DFT results

Compound  Symmetry  Theory  V/N [Å³/atom]  experiment
monoclinic tantalum ditelluride  C2/m  HSE06+D3(BJ)  24.1  volume 26.32 Å³/atom (diffraction)